Calculated properties

Q: What does SG4 give for Lu2Ba3O7 (space group I4/mmm) ((110) in-plane biaxial strain of +2%)?
A: The density of states within about 0.4 eV of the Fermi energy is 0.985 states/eV per atom, the ΔE vs. the undeformed cell is 6.829 meV per atom and the ⟨σ∥⟩ (tension positive) is 3.268 GPa.

Q: What does TM give for ordered Hf0.5Zr0.5V5 (space group C2/m) ((001) in-plane biaxial strain of -0.8%)?
A: The density of states within about 0.4 eV of the Fermi energy is 1.633 states/eV per atom.

Q: What does BLYP give for Si4CGe3 (space group Amm2)?
A: The density of states within about 0.4 eV of the Fermi energy is 0.091 states/eV per atom.

Q: What does HSEsol give for NiPdCu8In2 (space group Immm)?
A: The density of states within about 0.4 eV of the Fermi energy is 0.280 states/eV per atom.

Task: estimate the DFT-LDA result for Ni5Co3 (space group P2/m).
Answer: density of states within about 0.4 eV of the Fermi energy 1.293 states/eV per atom, spin polarisation in the vicinity of the Fermi level -60.53 % and largest single-site spin moment (m_max) 1.652 μB

Task: estimate the rev-vdW-DF2 result for IrPt2Al2 (space group C2/m).
Answer: density of states within about 0.4 eV of the Fermi energy 0.243 states/eV per atom

Q: What does WC give for Ni6ZrSi4 (space group P-6m2) (remark: doubtful: the average over energy may be far from the value at the Fermi level itself, and can even change the other way)?
A: The density of states within about 0.4 eV of the Fermi energy is 0.504 states/eV per atom.

Task: estimate the GGA-PBEsol result for In4ScLuS8 (space group C2/m) ((010) in-plane biaxial strain of -3%).
Answer: density of states within about 0.4 eV of the Fermi energy 0.374 states/eV per atom, ΔE vs. the undeformed cell 8.867 meV per atom and ⟨σ∥⟩ (tension positive) -1.772 GPa

Task: estimate the WC result for L12 Pd3Pt.
Answer: density of states within about 0.4 eV of the Fermi energy 1.664 states/eV per atom

Task: estimate the rVV10 result for Ge3SbGaTe6 (space group R3m).
Answer: density of states within about 0.4 eV of the Fermi energy 0.380 states/eV per atom

Task: estimate the HSE result for VBe2 (space group P6_3/mmc) (with the lattice vectors of Be2Mo).
Answer: density of states within about 0.4 eV of the Fermi energy 0.493 states/eV per atom

Experimentally, PVO4 (Cmcm) has an ordered moment of 0.8 μB (for V, 2 K, neutron powder diffraction).
Q: What does rSCAN give for PVO4 (space group I4_1/amd)?
A: The density of states within about 0.4 eV of the Fermi energy is 0.246 states/eV per atom, the spin polarisation in the vicinity of the Fermi level is 100 % and the largest single-site spin moment (m_max) is 1.954 μB.

Q: What does DFT-LDA give for SnC (space group Cm)?
A: The density of states within about 0.4 eV of the Fermi energy is 0.174 states/eV per atom.

Task: estimate the DFT-LDA result for PtPdAs4 (space group P2_1/c) (remark: doubtful).
Answer: density of states within about 0.4 eV of the Fermi energy 0.133 states/eV per atom

Q: What does GGA-PBEsol give for PbSn2Au3 (space group R32)?
A: The density of states within about 0.4 eV of the Fermi energy is 0.357 states/eV per atom.

Task: estimate the r²SCAN result for CdTi5 (space group P2/m).
Answer: density of states within about 0.4 eV of the Fermi energy 1.242 states/eV per atom and largest normal-mode wavenumber at the simulation cell's Brillouin-zone center 267.3 cm-1

Q: What does LAK give for AlRu2Ge (space group P4/mmm)?
A: The density of states within about 0.4 eV of the Fermi energy is 0.443 states/eV per atom.

Q: What does HSE12s give for ordered MgZn0.5Cd0.5In (space group P-4m2)?
A: The density of states within about 0.4 eV of the Fermi energy is 0.322 states/eV per atom.

Task: estimate the r2SCAN+D3(BJ) result for SnHf3Se8 (space group P-3m1).
Answer: density of states within about 0.4 eV of the Fermi energy 0.163 states/eV per atom and SnSe2–HfSe2 mixing energy (P-3m1 endmembers as reference) 42.63 meV per atom

Q: What does vdW-DF-cx give for AuAsS (space group Pnma)?
A: The density of states within about 0.4 eV of the Fermi energy is 0.138 states/eV per atom.

Task: estimate the r²SCAN result for AuAg2Pt3Ca3Sr3 (space group C2) ((100) in-plane biaxial strain of +1.2%).
Answer: density of states within about 0.4 eV of the Fermi energy 0.386 states/eV per atom, ΔE vs. the undeformed cell 2.301 meV per atom and ⟨σ∥⟩ (tension positive) 1.128 GPa

Task: estimate the optPBE-vdW result for Zn2MgGe3As6 (space group C2).
Answer: density of states within about 0.4 eV of the Fermi energy 0.157 states/eV per atom

Task: estimate the GGA-PBEsol result for Hf3Rh2Cu (space group P4/mmm).
Answer: density of states within about 0.4 eV of the Fermi energy 0.754 states/eV per atom

Q: What does rev-vdW-DF2 give for Nb2CrCN2 (space group Immm) ((010) in-plane biaxial strain of +3%)?
A: The density of states within about 0.4 eV of the Fermi energy is 0.492 states/eV per atom and the largest single-site spin moment (m_max) is 2.331 μB.